Simulation summary

[PET-OMat-S (machine-learned potential)] LaCuSi in P-6m2: volume = 21.4 Å³ per atom [expt.: LaCuSi (P63/mmc): volume = 21.41 Å³/atom (diffraction)]
[LDA] W2CuAl in Pmmm, on the lattice of Ti2CuAl: density of states within about 0.2 eV of the Fermi level = 0.616 states/eV per atom, mean Fermi velocity = 4.710 10⁵ m/s